{"formula": "Mo₂Ag₂Cu", "sg": "I4mm, no. 107", "case": "neutral point defect V_{Cu}, supercell size: 25 atoms", "xc": "PBE", "density of states within about 0.4 eV of the Fermi level [states/eV per atom]": 0.739}
{"formula": "NbMoCo₆", "sg": "P6̄m2, no. 187", "case": "point defect Au_{Co} (site 2 of 2), sublattice concentration 1/18", "xc": "PBEsol", "substitution energy [eV]": 0.9}
{"formula": "rock-salt MgS", "sg": "Fm-3m", "case": "(001) surface, 12.9 Å film", "xc": "r2SCAN", "surface energy [J/m²]": 0.5}
{"formula": "AlCu", "sg": "P4/mmm", "case": "neutral Al vacancy, 32-atom cell", "xc": "revPBE", "density of states within about 0.4 eV of the Fermi level [states/eV per atom]": 0.276}
{"formula": "HfSiC₂", "sg": "P3m1, no. 156", "case": "neutral point defect V_{C} (site 2 of 6), 36-atom simulation cell, with respect to the elemental phases", "xc": "PBE", "remark": "doubtful: it includes the strain energy of another functional's geometry", "formation energy [eV]": 1.9}
{"formula": "Ta2AsP", "sg": "Imm2", "xc": "PBE", "density of states within about 0.2 eV of the Fermi level [states/eV per atom]": 0.141, "shear modulus (Hill average) [GPa]": 106.2, "Young's modulus (Hill average) [GPa]": 268.7}
{"formula": "Li₂ZrWO₆", "sg": "R3, no. 146", "xc": "PBEsol", "calculated widest gap near the Fermi level [eV]": 3.077, "calculated gap between filled and empty levels [eV]": 3.077}
{"formula": "HfTa₂Si₆", "sg": "C222, no. 21", "case": "neutral point defect V_{Ta}, 36-atom simulation cell, with respect to the elemental phases", "xc": "PBEsol", "formation energy [eV]": 4.2}
{"formula": "(001)-oriented orthorhombic PtSi surface", "sg": "Pnma, no. 62", "case": "6.0 Å slab", "xc": "LDA", "calculated band gap [eV]": 0.0, "lab value": "bulk PtSi (B31, Pnma): band gap = 0 eV (a metal, no gap)"}
{"formula": "wurtzite CdTe", "sg": "P63mc", "case": "(10-10) surface, 16.1 Å film", "xc": "PBE", "electron affinity [eV]": 4.2, "lab value": "CdTe (cubic, F-43m): electron affinity = 4.28 eV"}
{"formula": "(010)-oriented GeSi₂N₄ surface", "sg": "P2₁/m, no. 11", "case": "7.4 Å slab", "xc": "PET-OMAD-S (machine-learned potential)", "surface energy [J/m²]": 2.5}
{"formula": "(110)-oriented TiMoGe₂Si₂ surface", "sg": "F222, no. 22", "case": "6.3 Å slab", "xc": "LDA", "calculated band gap [eV]": 0.0}
{"formula": "Zr₄CN₃", "sg": "C2/m, no. 12", "xc": "PET-OMat-S (machine-learned potential)", "volume [Å³ per atom]": 12}
{"formula": "AlIn₂GaAs₄", "sg": "P4̄2m, no. 111", "xc": "PBEsol", "formation energy [eV per atom]": -0.3}
{"formula": "InGaSSe", "case": "As substituting for S in a sheet, 1 in 9", "xc": "PBEsol", "electron affinity [eV]": 5.6}
{"formula": "MoTe₂", "sg": "P2₁/m, no. 11", "case": "two-dimensional structure, 1 monolayer", "xc": "LDA", "work function [eV]": 4.7, "lab value": "MoTe2 (1T' (monoclinic), P21/m): work function = 4.5 eV (film, UPS)"}
{"formula": "GeSi₃O₈", "sg": "Cmmm, no. 65", "case": "neutral point defect V_{Si} (site 2 of 2), supercell size: 24 atoms", "xc": "r2SCAN", "net spin moment of the cell [μB]": 3.969, "largest spin moment on one atom [μB]": 0.576}
{"formula": "CoNiAs2", "sg": "P-3m1", "xc": "vdW-DF-C09", "remark": "doubtful: it includes the strain energy of another functional's geometry", "formation energy [eV per atom]": -0.2}
{"formula": "MoB2", "sg": "P63/mmc", "case": "neutral B vacancy (site 3 of 3), 48-atom cell", "xc": "LDA", "density of states within about 0.4 eV of the Fermi level [states/eV per atom]": 0.300}
{"formula": "(101̄0)-oriented BaCu surface", "sg": "P6₃/mmc, no. 194", "case": "11.7 Å slab", "xc": "PET-MAD-S 1.6 (machine-learned potential)", "surface energy [J/m²]": 0.7}
{"formula": "BaB₂S₄", "sg": "Cc, no. 9", "case": "neutral point defect Bᵢ, 28-atom simulation cell, with respect to the elemental phases", "xc": "optB88-vdW", "remark": "doubtful: it includes the strain energy of another functional's geometry", "formation energy [eV]": 2.8}
{"formula": "Ru₂Al₃", "sg": "I4/mmm, no. 139", "xc": "r2SCAN", "lattice constant a [Å]": 3.075, "lattice constant c [Å]": 14.30}
{"formula": "Co₆Ni₂SiGe₃", "sg": "Pm, no. 6", "xc": "SCAN", "density of states within about 0.4 eV of the Fermi level [states/eV per atom]": 0.545, "spin polarisation near the Fermi level [%]": -19.95, "largest spin moment on one atom [μB]": 1.257}
{"formula": "TiO₂-II", "case": "neutral point defect Heᵢ, supercell size: 24 atoms", "xc": "HSE06", "calculated widest gap near the Fermi level [eV]": 4.095, "calculated gap between filled and empty levels [eV]": 4.095, "lab value": "TiO2 (Pbcn): band gap = 3.18 eV (powder, nanostructure, valence-loss EELS and UV-VIS diffuse reflectance)"}
{"formula": "IrAsI", "case": "two-dimensional structure", "xc": "PBEsol", "lattice constant a [Å]": 3.777, "mean distance to the nearest neighbour [Å]": 2.547, "height between the outermost atoms [Å]": 2.812, "mean distance from Ir to its 3 nearest neighbours [Å]": 2.416}
{"formula": "YAlO₃", "sg": "R3̄, no. 148", "xc": "PBEsol", "volume [Å³ per atom]": 11, "lab value": "YAlO3 (P63/mmc): volume = 12.34 Å³/atom (diffraction)"}
{"formula": "Al₄TeSeS₂", "sg": "P3m1, no. 156", "case": "point defect Cl_{S} (site 1 of 2), sublattice concentration 1/8", "xc": "LDA", "remark": "doubtful: it includes the strain energy of another functional's geometry", "substitution energy [eV]": 0.7}
{"formula": "(0001)-oriented hexagonal WSi₂ surface", "case": "11.1 Å slab", "xc": "SevenNet-0 (machine-learned potential)", "surface energy [J/m²]": 1.1}
{"formula": "In₃TeSeS", "case": "two-dimensional structure", "xc": "PBE", "remark": "doubtful", "ionization potential [eV]": 5.7}
{"formula": "(112̄0)-oriented Cd₂SSe surface", "sg": "P3m1, no. 156", "case": "6.4 Å slab", "xc": "HSE06@PBE", "electron affinity [eV]": 3.9}
{"formula": "(101̄0)-oriented hexagonal ZnSe surface", "case": "10.3 Å slab", "xc": "PBEsol", "mean distance to the nearest neighbour [Å]": 2.390, "distance between the film's outermost nuclei [Å]": 8.468, "shortest distance between two atoms [Å]": 2.324}
{"formula": "InGaSe₂", "sg": "P6̄m2, no. 187", "case": "point defect Pb_{In}, sublattice concentration 1/8", "xc": "SevenNet-0+D3(BJ) (machine-learned potential)", "substitution energy [eV]": 0.6}